* tetragonal RbMn$_{2}$PTe [I4mm]: GGA-PBEsol V/N 24 Å3/atom
* orthorhombic Ca$_{2}$LaPt [Pnma]: GGA-PBE V/N 32 Å3/atom
* EuICl [P4/nmm]: r²SCAN+rVV10 V/N 30 Å3/atom
* Ce4O4Br3 [I4/mmm]: r²SCAN+rVV10 V/N 21 Å3/atom
* orthorhombic RbAuTe [Pmma]: GGA-PBE V/N 39 Å3/atom [lab value: volume 36.20 Å³/atom (diffraction)]
* inverse spinel magnesium ferrite [Imma]: r²SCAN V/N 10 Å3/atom [lab value: MgFe2O4 (P4122): volume 9.98 Å³/atom (diffraction)]
* hexagonal BaZnO$_{2}$ (barium zincate) [P6$_{3}$/mmc]: r²SCAN V/N 22 Å3/atom [lab value: BaZnO2 (P3121): volume 17.00 Å³/atom (diffraction)]
* DyInPd2 [Fm-3m, cubic]: r²SCAN V/N 19 Å3/atom [lab value: volume 18.97 Å³/atom (diffraction)]
* Cs2Tl4SbF9 [P1]: r²SCAN+rVV10 V/N 21 Å3/atom
* BaMg(CO3)2 [R-3c]: r²SCAN V/N 12 Å3/atom [lab value: BaMg(CO3)2 (R32): volume 12.21 Å³/atom (diffraction)]
* trigonal CsScMo$_{2}$O$_{8}$ (cesium scandium molybdate) [P$\bar{3}$m1]: r²SCAN+U V/N 20 Å3/atom
* hexagonal KLuTe$_{2}$ [P6$_{3}$/mmc]: r²SCAN+rVV10 V/N 34 Å3/atom